According to AM05, Nb$_{8}$C$_{7}$N (P-3m1, #164) (remark: doubtful: it includes the strain energy of another functional's geometry) has an E$_{form}$ of -0.66 eV/atom. According to PBE, a (10-10) slab of Zr$_{2}$NbN$_{3}$ (P-3m1, #164) (8.3 Å film) has an average DOS within approximately ±0.2 eV of the Fermi level of 0.546 states/eV per atom. According to PBEsol, CuGaSe$_{2}$ (P4/mmm, #123) has an average DOS within approximately ±0.4 eV of the Fermi level of 0.394 states/eV per atom. According to PBE+D3(BJ), a (11-20) slab of GaAlNP (R3m, #160) (3.5 Å film) has an electron affinity of 3.40 eV. According to PBE, the neutral zirconium vacancy (VZr) in Li$_{2}$ZrN$_{2}$ (P-3m1, #164) (45-atom cell) has an average displacement of first-nearest-neighbor atoms away from the defect site of 0.167 Å and a largest atomic shift in the host crystal of 0.278 Å. According to PBE, Ca2Be4AsP3 (Cm) has a longitudinal sound velocity v$_{l}$ (polycrystalline) of 7.318 km/s, a polycrystalline shear wave velocity of 4.426 km/s and a Θ$_{D}$ (elastic) of 572.7 K. According to rev-vdW-DF2, Zn substituting for In in InGa3Te4 (P3m1) (1 in 4) (remark: doubtful: it includes the strain energy of another functional's geometry) has a substitution energy of 0.33 eV. According to PBEsol, a (1 0 0) slab of RbNaLi$_{2}$O$_{2}$ (Pmn2$_{1}$, #31) (6.9 Å film) has an average distance from each atom to its closest neighbor of 2.008 Å, a z$_{max}$ − z$_{min}$ of the slab's atomic positions of 6.492 Å and a shortest interatomic contact of 1.741 Å. At the MACE-MPA-0 (machine-learned potential) level, a (0 1 0) slab of W$_{2}$MoSi$_{6}$ (Fmmm, #69) (11.8 Å film) shows a specific surface energy of 2.24 J m-2. At the EAM (force field) level, Co$_{3}$Pt$_{2}$Cu$_{3}$ (P-4m2, #115) shows a single-crystal elastic constant C44 of 85.57 GPa and a Poisson's ratio (Voigt–Reuss–Hill average) of 0.365. According to PBE, K4Pb2P2BrCl (Immm) has a unit-cell parameter a of 6.646 Å, a b of 10.20 Å, a mean nearest-neighbour (NN) distance of chlorine for a coordination number of 6 of 3.147 Å and a mean nearest-neighbour (NN) distance of bromine for a coordination number of 6 of 3.279 Å. At the PBEsol level, SnTi$_{3}$O$_{8}$ (P3m1, #156) shows a calculated E$_{g}$ of 3.54 eV. At the PBE level, LaScSb$_{2}$O$_{6}$ (R3m, #160) shows an E$_{form}$ of -2.36 eV/atom. According to PBEsol, the (110) surface of MoGeSi (I4mm) (6.9 Å film) has a calculated E$_{g}$ of 0.00 eV. At the GLLB-SC level, a freestanding sheet of 1T-HfSe$_{2}$ (1 layer) shows a calculated minimum direct band gap of 2.248 eV. Measurements on bulk HfSe2 (1T, P-3m1) find a smallest direct gap of 2.02 eV (reflectivity). At the PET-MAD-S 1.6 (machine-learned potential) level, Al2CTe (R3m) (remark: without LO-TO splitting) shows a maximum zone-center phonon frequency (no LO-TO splitting) of 709 cm⁻¹. According to r2SCAN, Ca$_{4}$Se$_{3}$S (Pm-3m, #221) has an average volume per atom of 25.5 A^3/atom. According to PBE, AuCuSn$_{2}$ (Imm2, #44) has an average DOS within approximately ±0.2 eV of the Fermi level of 0.339 states/eV per atom. According to LDA, a (0 1 0) slab of baddeleyite (ZrO$_{2}$) (5.2 Å film) (remark: doubtful: it includes the strain energy of another functional's geometry) has a specific surface energy of 2.65 J m-2. When ZrO2 (monoclinic, P21/c) is measured, the mean surface energy is 1.9 J/m² (surface enthalpy, derived from calorimetric data). According to PET-OMat-S (machine-learned potential), PbCdSnTeSe$_{2}$ (Cm, #8) has an average volume per atom of 29.9 A^3/atom. According to PBEsol, neutral hydrogen in an interstitial position ($\mathrm{H_{i}}$) in Si$_{3}$Ge$_{2}$Sn (P3m1, #156) (24-atom cell, from the pure elements) has a formation energy of 1.03 eV. At the r2SCAN level, rocksalt ZnO (Fm-3m, #225) shows a Hill shear modulus of 74.63 GPa, a Young's modulus (Voigt–Reuss–Hill average) of 198.3 GPa, a single-crystal elastic constant C11 of 262.0 GPa, a single-crystal elastic constant C12 of 158.7 GPa, a single-crystal elastic constant C44 of 95.49 GPa and a Poisson's ratio (Voigt–Reuss–Hill average) of 0.329. In the lab, ZnO (P63mc) shows a shear modulus of 45.6 GPa (ceramic, pore-free) and a Young's modulus of 125 GPa (polycrystal, 298 K). In the lab, ZnO (wurtzite, P63mc) shows a Poisson's ratio of 0.35 (Voigt average from measured single-crystal stiffnesses). According to PBEsol, AsTaO4 (Pc) has a calculated E$_{g}$ of 2.63 eV. At the rev-vdW-DF2 level, a freestanding sheet of 2H-MoTe$_{2}$ (3 layers) shows an electron affinity of 4.14 eV. Measurements on MoTe2 (P63/mmc) find an electron affinity of 4.14 eV (film, 5.6 nm, UPS valence edge combined with the Tauc gap). According to PBE, a (0 0 1) slab of B1 HfN (11.3 Å film) has an average DOS within approximately ±0.2 eV of the Fermi level of 0.315 states/eV per atom. According to PET-OMAD-S (machine-learned potential), Au (Fm-3m, #225) has a K$_{0}$ of 161 GPa. In experiments on Au (Fm-3m), the bulk modulus is 165 GPa (typical value). According to PET-OMat-S (machine-learned potential), a (11-20) slab of CuGaSSe (P3m1, #156) (5.9 Å film) has a specific surface energy of 0.20 J m-2. At the r2SCAN level, the neutral nitrogen vacancy (VN) (next to 4 Mo and 2 Ti) in TiMoN$_{2}$ (C2/m, #12) (32-atom cell, from the pure elements) (remark: doubtful: it includes the strain energy of another functional's geometry) shows a formation energy of 2.81 eV. At the PBE level, a (11-20) slab of Ga$_{3}$AsSb$_{2}$ (P3m1, #156) (4.2 Å film) shows a calculated minimum direct band gap of 1.532 eV. At the PW91 level, a (0 1 0) slab of Y$_{2}$ScGaN$_{4}$ (Cm, #8) (4.9 Å film) (remark: doubtful: it includes the strain energy of another functional's geometry) shows a specific surface energy of 2.31 J m-2. According to PBE+D3(BJ), a neutral native sulfur interstitial ($\mathrm{S_{i}}$) in WMoS$_{2}$Se$_{2}$ (P-6m2, #187) (24-atom cell) has a largest atomic shift in the host crystal of 0.971 Å. At the PBEsol level, MgCu$_{3}$ (R-3m, #166) shows a unit-cell parameter a of 2.698 Å, a lattice parameter c of 25.05 Å, a crystal density of 6.779 g/cm3, an average distance from each atom to its closest neighbor of 2.557 Å and a shortest interatomic contact of 2.510 Å.